Computed values

[PBE] HfGeO4 [Cmmm, #65] (remark: without LO-TO splitting): ω_max(Γ) = 774 1/cm
[r2SCAN] ThGa2 [P6/mmm, #191], (0001) biaxial strain, ε = +0.75% (remark: without LO-TO splitting): ω_max(Γ) = 256 1/cm
[rigid-ion Morse (force field)] rutile GeO2, under 12 GPa (remark: without LO-TO splitting): ω_max(Γ) = 1029 1/cm [measured: GeO2 (rutile-type, P42/mnm) at ambient pressure: highest zone-centre phonon 873 cm⁻¹ (300 K, micro-Raman spectroscopy)]
[rVV10] Bi5PSe3Te3 [P3m1, #156] (remark: without LO-TO splitting): ω_max(Γ) = 236 1/cm
[PBE] GaAl2PAs2 [P3m1, #156], +1.5% [0001] uniaxial strain (remark: without LO-TO splitting): ω_max(Γ) = 395 1/cm
[r2SCAN] TiAl [P4/nmm, #129], -1% [100] uniaxial strain (remark: without LO-TO splitting): ω_max(Γ) = 292 1/cm
[PBE] B2 TiRu [Pm-3m, #221] (remark: without LO-TO splitting): ω_max(Γ) = 217 1/cm
[PBEsol] ordered PbTi0.5Hf0.5O3 [I4mm, #107] (remark: without LO-TO splitting): ω_max(Γ) = 813 1/cm